Within LDA, ordered In0.5Ga0.5As0.5Sb0.5 (Pmm2, No. 25) ((010) in-plane biaxial strain of +1.5%) is found to have a volume of 28.3 Å³/atom.
Sr3Ti2SnO9 (P4/mmm, No. 123) was studied in PBE, where its volume equals 12.8 Å³/atom.
Within PET-MAD-S 1.6 (machine-learned potential), Al2CdS4 (Fd-3m) (at 1.5 GPa) is found to have a volume of 19.2 Å³/atom. Experimentally, Al2CdS4 (I-4) at ambient pressure has a volume of 22.82 Å³/atom (diffraction).
ordered InP0.5As0.5 (Pmn2_1, No. 31) was studied in PBEsol, where its volume equals 26.7 Å³/atom.
Within MACE-MPA-0 (machine-learned potential), Y2TaNbO8 (C2) (+1.5% uniaxial strain along [001]) is found to have a volume of 12.8 Å³/atom.
Within PBEsol, PdCoSi (Amm2, No. 38) is found to have a volume of 12.6 Å³/atom.
Within PBEsol, CrWN2 (P-6m2, No. 187) ((0001) in-plane biaxial strain of -0.5%) is found to have a volume of 9.0 Å³/atom.
ZrTi3O8 (Immm) (+2% biaxial strain in the (001) plane) was studied in r2SCAN, where its volume equals 11.4 Å³/atom.
Within PBE+D3(BJ), Mg2PBr (R3m, No. 160) is found to have a volume of 26.5 Å³/atom.
Within WC, GaBNP (P3m1) is found to have a volume of 11.9 Å³/atom.
Within GFN1-xTB (tight binding), GaAl2P3 (I-4m2, No. 119) is found to have a volume of 21.8 Å³/atom.
AgAlB4C4 (P2/m, No. 10) (-0.5% uniaxial deformation along [001]) was studied in PET-OMAD-S (machine-learned potential), where its volume equals 9.4 Å³/atom.
Within PBE, CsS2O6 (Fd-3m) is found to have a volume of 11.5 Å³/atom.
Ba3Al2In2 (Immm, No. 71) was studied in vdW-DF-C09, where its volume equals 35.3 Å³/atom.
rock-salt GeSe (Fm-3m) was studied in PET-MAD-S 1.6 (machine-learned potential), where its volume equals 22.4 Å³/atom. As measured, GeSe (Pnma) has a volume of 22.57 Å³/atom (diffraction).
Within PBE, GeNiSi (F-43m) is found to have a volume of 14.7 Å³/atom.
Within PBEsol, Pt3PdSi4 (Pm, No. 6) (+0.75% uniaxial deformation along [100]) is found to have a volume of 14.8 Å³/atom.
Within rev-vdW-DF2, TiF2Cl2 (Cmmm, No. 65) ((010) in-plane biaxial strain of +0.5%) is found to have a volume of 22.9 Å³/atom.
Y5Pb3 (P6_3/mcm, No. 193) ((10-10) in-plane biaxial strain of +2%) was studied in r2SCAN, where its volume equals 30.3 Å³/atom.
Au3Ag3Sn2 (Pmm2, No. 25) was studied in SevenNet-0 (machine-learned potential), where its volume equals 20.2 Å³/atom.
rutile chromium dioxide (P4_2/mnm, No. 136) ((110) in-plane biaxial strain of -2.4%) was studied in PET-OMat-S (machine-learned potential), where its volume equals 9.6 Å³/atom. Measurements on unstrained CrO2 (P42/mnm) find a volume of 9.50 Å³/atom (diffraction).
ordered Si0.5Sn0.5 (F-43m, No. 216) (+1% uniaxial deformation along [111]) was studied in rSCAN, where its volume equals 27.5 Å³/atom.
Within r2SCAN, Li2AuSn (F-43m, No. 216) is found to have a volume of 17.0 Å³/atom. As measured, it has a volume of 16.68 Å³/atom (diffraction).
ordered Si1.5Ge0.5C (P3m1, No. 156) was studied in LDA, where its volume equals 13.2 Å³/atom.
Within PBEsol, YIn7N8 (P4/mmm, No. 123) is found to have a volume of 12.8 Å³/atom.
AgCu3OS (R3m, No. 160) was studied in PBE+U+D3, where its volume equals 17.0 Å³/atom.
anatase-type zirconia was studied in MACE-MPA-0 (machine-learned potential), where its volume equals 15.0 Å³/atom. Experiment gives ZrO2 (P21/c) a volume of 11.73 Å³/atom (298 K, diffraction).
HfZr2O6 (I4/mmm, No. 139) was studied in PET-OMAD-S (machine-learned potential), where its volume equals 10.7 Å³/atom.
ordered Cd0.25Zn0.75Se0.5Te0.5 (Pm, No. 6) (1.5 GPa) was studied in LDA, where its volume equals 25.0 Å³/atom.
Within PBE+D3(BJ), alumina (Al2O3) (R-3, No. 148) is found to have a volume of 9.0 Å³/atom. Measurements on Al2O3 (R-3c) find a volume of 8.48 Å³/atom (diffraction).
Within PET-MAD-S 1.6 (machine-learned potential), 10H-SiC (P3m1) is found to have a volume of 10.4 Å³/atom. Measurements on SiC (P3m1) find a volume of 10.34 Å³/atom (diffraction).
copper (Cu) was studied in PW91, where its volume equals 11.8 Å³/atom. When it is measured, the volume is 11.50 Å³/atom (diffraction).